DFT results

VWO4 [Cmmm] (double counting: following, bands: r2scan, kelvin: 600, wavelength: 633) was studied in r²SCAN+DMFT at 600 K with no U on the anions, paramagnetic, from the conductivity under 0.5 eV (remark: as a metal, which may be false), where its DMFT plasma energy from the partial conductivity sum rule with a cutoff of 0.5 eV equals 0.85 eV. Within r²SCAN+rVV10, the (120) surface plane of Al3SbTe3 [Pmm2] is found to have an E_surf of 0.54 J/m2. Within r²SCAN, Mn16Ge3SbTe8 [Cm] is found to have a modulus of elasticity in shear of 13 GPa and an elastic modulus of 32 GPa. Within r²SCAN, quasi-harmonic to first order, Sc3Ni2Os4 [I41/amd] is found to have an average linear CTE at 300 K (r2SCAN) of 7.2 10⁻⁶/K, a r²SCAN mean coefficient of linear thermal expansion (CLTE) between 300 and 1000 K of 7.6 10⁻⁶/K, a mode-averaged Grüneisen parameter at 300 K calculated with the r²SCAN functional of 1.76 and a thermal pressure coefficient αK_T at 300 K calculated with r²SCAN of 4.49 MPa/K. BaZn2N2 [I41/amd] was studied in r²SCAN, where its enthalpy of formation equals -0.37 eV/atom. The (10-13) surface of CrB2 [P63/mmc] was studied in r²SCAN, where its E_surf equals 2.57 J/m2. RaCu2O4 [Fmmm] (temperature: 300) was studied in r²SCAN+U, where its phonon thermal conductivity in the c direction at 300 K from the BTE with r2SCAN+U force constants equals 5.44 W/m-K. Fe9O10 [P-1] was studied in HSE06, on the structure from r²SCAN+U, where its clamped-ion dielectric permittivity ε(∞) equals 5.72. The (0001) surface plane of Rh3GaBi2 [P-62m] was studied in r²SCAN, where its E_surf equals 0.70 J/m2. Within r²SCAN, Ti4Cu2O [Fd-3m] is found to have a modulus of elasticity in shear of 88 GPa and an elastic modulus of 224 GPa. SrHfO3 [P4mm] was studied in PBE0, where its theoretical minimum direct band gap equals 6.41 eV and its theoretical density equals 7.45 g/cm3. In experiments on SrHfO3 (Pnma), the band gap is 6.1 eV (film, spectroscopic ellipsometry). In experiments on SrHfO3 (perovskite), the density is 7.74 g/cm³ (from unit-cell volume). Within r²SCAN, NaTaWSi4O14 [Pc] is found to have a net magnetization of 0.00 μB/atom. Bi4CoRh3Te4 [R3] was studied in r²SCAN+rVV10, where its enthalpy of formation equals -0.33 eV/atom. Within PBEsol, CaLa4Ti4O15 [P-3c1] is found to have a clamped-ion dielectric permittivity ε(∞) of 6.12, a minimum optical phonon frequency at q = 0 of 37 cm^-1, a highest zone-centre vibrational frequency including the LO shift of 771 cm^-1 and a mean infrared-active phonon frequency of 87 cm^-1. Within anisotropic Eliashberg theory in r²SCAN, LiAl7 [P4/mmm] is found to have an anisotropic Eliashberg T_c (r2SCAN, with any spin-orbit correction) of 1.3 K. Ti16O31 [Cm] was studied in PBEsol+U, where its static ε_r equals 67.2. Within r²SCAN, quasi-harmonic to first order, NiZn2 [Cmmm] is found to have an average linear CTE at 300 K (r2SCAN) of 16.4 10⁻⁶/K, a r²SCAN mean coefficient of linear thermal expansion (CLTE) between 300 and 1000 K of 17.1 10⁻⁶/K, a mode-averaged Grüneisen parameter at 300 K calculated with the r²SCAN functional of 2.12 and a thermal pressure coefficient αK_T at 300 K calculated with r²SCAN of 6.84 MPa/K. In6HfS8 [Fm-3m] was studied in r²SCAN+rVV10, where its net magnetization equals 0.00 μB/atom. YAgMgTe3 [R3m] (temperature: 300) was studied in r²SCAN, where its maximum directional lattice thermal conductivity at 300 K from the Boltzmann transport equation with r2SCAN equals 1.51 W/m-K, its Tr(κ_L)/3 of the isotopically pure material at 300 K (BTE, r2SCAN functional) equals 1.34 W/m-K, its 4-phonon to total scattering rate ratio for heat-carrying modes (phonon BTE, r2SCAN, 300 K) equals 28.6 %, its phonon mean-free-path at a normalised accumulated thermal conductivity of 0.5 at 300 K (Peierls–Boltzmann equation, r²SCAN) equals 47.1 nm, its κ_L along a at 300 K (BTE, r2SCAN) equals 1.51 W/m-K and its b-axis lattice thermal conductivity at 300 K from the Boltzmann transport equation with r2SCAN equals 1.51 W/m-K. NbSi2P4 [R3m] was studied in r²SCAN+D4 (remark: the magnetic order is undecided), where its net magnetization equals 0.09 μB/atom. BaCu2O2 [I41/amd] (temperature: 300, bands: hse06, carriers: holes, doping: 19) was studied in perturbation theory (r²SCAN+U), where its optical dielectric constant (AMSET input) equals 5.0. Lu2Sc3O7 [C2/m] was studied in r²SCAN, where its atomic volume equals 11.5 A^3/atom. Within r²SCAN with the coupling to phonons, ScZr2N3 [P-3m1] is found to have an electronic specific heat coefficient γ calculated with r2SCAN of 6.18 mJ/(mol K²). KBa3Hg2Sb2O12 [Pn-3m] was studied in r²SCAN+rVV10, where its theoretical density equals 7.39 g/cm3, its energy relative to the most stable decomposition products equals 122 meV/atom, its cohesive energy E_c equals 4.17 eV/atom and its DOS(E_F) equals 0.38 per eV per atom. BaMnO3 [P63cm] (temperature: 300) was studied in Boltzmann equation in r²SCAN (remark: without scattering by spins), where its orientation-averaged phonon thermal conductivity at 300 K from r²SCAN Boltzmann transport calculations equals 10.93 W/m-K, its r2SCAN phonon thermal conductivity κ_ph in the direction of poorest heat conduction at 300 K equals 1.94 W/m-K and its lattice thermal conductivity anisotropy κ_max/κ_min at 300 K (r2SCAN) equals 14.9. Within strained cells' levels (r²SCAN, without spin-orbit coupling), CdSb2 [I4122] (temperature: 600, bands: hse06, carriers: electrons, doping: 19) is found to have a deformation potential constant E_1 for electrons of 3.4 eV. KHf2Zr6As4Te8 [P-3m1] was studied in r²SCAN, where its net magnetization equals 0.00 μB/atom. GaSiAsSe [R3m] was studied in r²SCAN, where its modulus of elasticity in shear equals 18 GPa and its elastic modulus equals 43 GPa. rutile GeO2 was studied in HSE06, on the structure from B3LYP, of the electrons alone, at long wavelengths, where its refractive index n (HSE06) equals 1.980 and its HSE06 birefringence equals 0.085. When GeO2 (P42/mnm) is measured, the refractive index is 2.016 (crystalline, 6-coordinated Ge, at 589 nm, mean over crystal directions if anisotropic). When GeO2 (hexagonal, P3121) is measured, the size of the birefringence is 0.04. BeSiS3 [Pmna] was studied in r²SCAN, where its enthalpy of formation equals -0.91 eV/atom. RbCd7Tl3In3Sb13 [R3m] was studied in r²SCAN+rVV10, where its theoretical density equals 6.41 g/cm3, its energy relative to the most stable decomposition products equals 36 meV/atom and its cohesive energy E_c equals 2.40 eV/atom. Within Boltzmann equation in the hybrid HSE06+D3, RbAgCdTe2 [Pnma] (temperature: 300) is found to have a direction-averaged lattice thermal conductivity κ_lat at 300 K from the HSE06 phonon BTE of 0.67 W/m-K, a lattice contribution to the thermal conductivity at 300 K, minimized over direction (Boltzmann equation, HSE06 hybrid functional) of 0.58 W/m-K, a max/min LTC anisotropy at 300 K (DFT-HSE06 + BTE) of 1.31, an average phonon linewidth as a percentage of frequency at 300 K from a BTE calculation at the HSE06 level of 4.91 % and a fractional contribution of the wave-like channel to κ_ph at T = 300 K (BTE, HSE06 force constants) of 18.92 %.